AlPS4 [I222] by HSE06 => computed largest E_g near the Fermi energy 3.410 eV, computed HOMO-LUMO gap 3.410 eV
Al2O3 [R3m, No. 160], oxygen-site nitrogen (N_{O}) (site 2 of 3), doped with 16.7% nitrogen and biaxially strained by -2% in the (0001) plane by PBE => computed largest E_g near the Fermi energy 2.492 eV, computed HOMO-LUMO gap 0.000 eV; vs measured: undoped Al2O3 (hR10, R-3c): band gap = 8.7 eV (ceramic, >99% purity)
β-AlH3, neutral aluminum-site vacancy (V_{Al}), 64 atoms per supercell by PBEsol => computed largest E_g near the Fermi energy 1.877 eV, computed HOMO-LUMO gap 0.000 eV; vs measured: undoped AlH3 (R-3c): optical gap = 3.72 eV (powder, UV-vis diffuse reflectance absorption edge)
trigonal LiNbO3 by HSE06@PBE => computed largest E_g near the Fermi energy 5.484 eV, computed HOMO-LUMO gap 5.484 eV; vs measured: optical gap = 3.81 eV (powder, direct allowed Tauc fit, UV-Visible Tauc plot)
Ga3Al2N5 [I-4m2], Zn substituting for Al, 10% Zn by r²SCAN => computed largest E_g near the Fermi energy 2.789 eV, computed HOMO-LUMO gap 0.000 eV; vs measured: Al0.4Ga0.6N (alloy, wurtzite, P63mc): band gap = 4.22 eV (film, 295 K, optical transmission)
β-Si3N4, nitrogen-site oxygen (O_{N}) (site 2 of 2), 1 out of 16 by PBE+D3(BJ) => computed largest E_g near the Fermi energy 3.458 eV, computed HOMO-LUMO gap 0.000 eV; vs measured: undoped Si3N4 (amorphous): band gap = 5.0 eV (stoichiometric)
NaAgN2O4 [Cm], C substituting for N (site 2 of 2), 12.5% C by HSE06@PBE => computed largest E_g near the Fermi energy 2.335 eV, computed HOMO-LUMO gap 2.335 eV, total spin magnetic moment of the cell 1 μ_B, largest atomic spin magnetic moment 0.177 μ_B
stishovite (SiO2) [P42/mnm], neutral H interstitial, 24-atom cell by LDA => computed largest E_g near the Fermi energy 5.369 eV, computed HOMO-LUMO gap 0.000 eV; vs measured: undoped SiO2 (P42/mnm): optical gap = 8.75 eV (single crystal, 290 K, optical absorption threshold)